Computed values

According to MACE-MPA-0 (machine-learned potential), Fe5Ni (space group P-6m2) (remark: not the ground state) has a heat of formation of 0.1 eV/atom.

At the PBE level, ScCuMn2S4 (space group P4/mmm) shows an average volume per atom of 16 Å3/atom.

According to PBEsol, Pt₃Ti₃GeSi₂ (space group #189) (under biaxial strain of +2% in the (0001) plane) has a strain energy of 10.21 meV atom⁻¹ and a mean in-plane stress (negative in compression) of 5.258 GPa.

At the HSE06@PBE level, MgCd₃Zn₄O₈ (magnesium cadmium zinc oxide) (space group #156) shows a theoretical direct band gap of 1.919 eV.

At the SevenNet-0 (machine-learned potential) level, Ni4Mg3Si3 (space group Pm) shows a Voigt–Reuss–Hill shear modulus of 38.11 GPa and an E_Hill of 102.2 GPa.

At the PBE level, W4SSe7 (space group P3m1) (-1.2% biaxial strain in the (0001) plane) shows an orientationally averaged effective hole mass (harmonic average) of 1.040 m₀.

At the r²SCAN+rVV10 level, InGaSe₂ (indium gallium selenide) (space group #156) ([11-20] axis strained uniaxially by -1.5%) shows an electron effective mass m* of 0.12 m₀.

At the HSE03 level, Rb₂ZrF₆ (rubidium hexafluorozirconate) (space group #164) shows a theoretical bandgap energy of 8.7 eV.

In experiments on MgZnO2 (alloy, P63mc), the band gap is 4.5 eV (film). According to HSE06@PBE, MgZnO2 (space group Cm) (-0.75% biaxial strain in the (001) plane) has a theoretical direct band gap of 3.736 eV.

At the r2SCAN level, HfTa₅Ti₄Si₆ (hafnium tantalum titanium silicide) (space group #38) (remark: doubtful: it includes the strain energy of another functional's geometry) shows a heat of formation of -0.7 eV/atom.

At the PBE level, Na₂MnCl₄ (sodium manganese chloride) (space group #55) (under uniaxial strain of +3% in the [001] direction, other dimensions fixed) shows an average nearest-neighbor distance of 2.636 angstrom, a shortest Mn nearest-neighbour distance of 2.487 angstrom and a maximum first-shell Mn–neighbour separation r_max of 2.635 angstrom.

Measurements on PbSnS2 (teallite, Pnma) find a density of 6.36 g/cm³ (measured specific gravity). According to LDA, PbSnS2 (space group R-3m) has a density ρ of 6.783 g/cm3, an average nearest-neighbor distance of 2.862 angstrom, a cell parameter a of 4.071 angstrom, a lattice constant c of 19.96 angstrom and an average S-site bond length (6 nearest neighbors) of 2.880 angstrom.

According to rVV10, ScInAl₂N₄ (scandium indium aluminum nitride) (space group #111) has a theoretical bandgap energy of 2.3 eV.

In the lab, FeTe (P4/nmm) shows an ordered moment of 2 μB (for Fe). According to LDA, tetragonal iron(II) telluride (space group #129) has a density of states N(E) averaged over approximately E_F ± 0.2 eV of 0.669 states/eV per atom, a mean Fermi velocity ⟨v_F⟩ of 3.264 10⁵ m/s, a spin polarization near E_F of 28.81 % and a highest spin magnetic moment among all atomic sites of 2.354 μB.

At the PBE level, Zn₈Se₂Te₃S₃ (space group #6) shows a theoretical bandgap energy of 0.8 eV.

In experiments on CsPbCl3 (Pm-3m), the volume is 35.22 Å³/atom (diffraction). According to PBEsol, cubic cesium lead trichloride (space group #221) has an average volume per atom of 35 Å3/atom.

At the rev-vdW-DF2 level, HgPbS₂ (mercury lead sulfide) (space group #187) shows a cell parameter a of 4.179 angstrom, a lattice constant c of 17.20 angstrom, a density ρ of 6.023 g/cm3 and an average nearest-neighbor distance of 2.602 angstrom.

According to SevenNet-l3i5 (machine-learned potential), HfZrC₂ (hafnium zirconium carbide) (space group #166) (at a pressure of 10 GPa) has an average volume per atom of 12 Å3/atom.

According to PET-OMat-S (machine-learned potential), CuAu-I-type platinum manganese (remark: not the ground state) has a bulk modulus K of 142 GPa.

According to revTPSS, SnWO₅ (tin tungsten oxide) (space group #6) has a theoretical direct band gap of 0.951 eV.

At the PBEsol level, layered MoLiO₂ (space group #166) shows an average volume per atom of 9 Å3/atom.

Measurements on Tl (P63/mmc) find a volume of 28.04 Å³/atom (5 K, diffraction). According to LDA, α-thallium metal has an average volume per atom of 28 Å3/atom.

According to PBE+U, VNa₂P₂O₈ (space group #100) has a cell parameter a of 8.352 angstrom and a lattice constant c of 5.023 angstrom.

According to PBEsol, Ta₃VO₁₀ (tantalum vanadium oxide) (space group #38) (+1.5% [001]/[100] shear strain) has a lowest Γ-point phonon frequency excluding acoustic modes (imaginary reported as negative) of -97.76 cm-1, a mean clamped-ion dielectric constant of 4.685 and a polarization-averaged long-wavelength refractive index of 2.165.